First-principles data

## BaMg2P2 (space group P-3m1)
HSE06 results
V/N: 25 Å³/atom

## Cd(ClO4)2 (space group P-3m1)
optB86b-vdW results
V/N: 15 Å³/atom

## ZnAl4P4S (space group P3m1)
HSE06 results
V/N: 20 Å³/atom

## Ta4ON4 (space group I4/m)
r2SCAN results
V/N: 11 Å³/atom

## 1T-Nb2CS2 (space group P-3m1)
vdW-DF-cx results
V/N: 16 Å³/atom
observed: volume = 15.82 Å³/atom (diffraction)

## PtSb2Te5 (space group R-3m)
r2SCAN+rVV10 results
V/N: 30 Å³/atom

## Pb2FeMoO6 (space group C2/m)
r2SCAN+U results
V/N: 13 Å³/atom

## Sr5La19Bi3S29 (space group P1)
r2SCAN results
V/N: 25 Å³/atom

## LiCu2Bi7Sb2 (space group R3m)
r2SCAN+rVV10 results
V/N: 29 Å³/atom

## (NO)(SO3F) (space group P1)
rev-vdW-DF2 results
V/N: 14 Å³/atom

## TiFe3Co8Al4 (space group Pm-3m)
r2SCAN results
V/N: 12 Å³/atom

## FeIrO2 (space group R-3m)
r2SCAN+U results
V/N: 11 Å³/atom

## Pb4PoTe3 (space group Pm-3m)
r2SCAN+rVV10 results
V/N: 35 Å³/atom

## Mg2CoGaGe2 (space group Pccm), without spin polarization
r2SCAN results
V/N: 17 Å³/atom

## Li10Au3Ge3Te2 (space group R3m)
r2SCAN results
V/N: 18 Å³/atom

## TbBiV2W2O12 (space group Pc)
r2SCAN+U results
V/N: 12 Å³/atom

## CdBe5Se6 (space group P-4m2)
HSE06 results
V/N: 19 Å³/atom

## CuCoO2 delafossite
r2SCAN results
V/N: 10 Å³/atom
observed: volume = 10.05 Å³/atom (diffraction)

## CdZnSeS (space group R3m)
HSE06 results
V/N: 24 Å³/atom

## MnSc2N2 (space group I4/mmm)
r2SCAN results
V/N: 12 Å³/atom

## Fe4Co3 (space group I4/mmm)
r2SCAN results
V/N: 11 Å³/atom

## ErMgHg2 (space group Fm-3m)
r2SCAN results
V/N: 22 Å³/atom

## HfTaCo2SnBi (space group P-4m2)
r2SCAN results
V/N: 18 Å³/atom

## ZnCo2O4 (zinc cobaltite) (space group P4122)
r2SCAN results
V/N: 10 Å³/atom

## Na5As3 (space group P4/mmm)
r2SCAN results
V/N: 21 Å³/atom

## InGaAl2Bi3As (space group Cm)
r2SCAN results
V/N: 31 Å³/atom

## (NOF2)(BF4) (space group P1)
r2SCAN+rVV10 results
V/N: 11 Å³/atom

## Nb3SiC (space group Cmcm)
r2SCAN results
V/N: 14 Å³/atom

## BeCN2 (space group I-42d)
r2SCAN+rVV10 results
V/N: 9 Å³/atom

## Y5ScN6 (space group C2/m)
HSE06 results
V/N: 14 Å³/atom

## Pd5SnTe2 (space group I4/mmm)
r2SCAN+rVV10 results
V/N: 20 Å³/atom

## TbB3O6 (terbium metaborate) (space group Pca21)
r2SCAN results
V/N: 8 Å³/atom
observed: TbB3O6 (C2/c): volume = 9.72 Å³/atom (293 K, diffraction)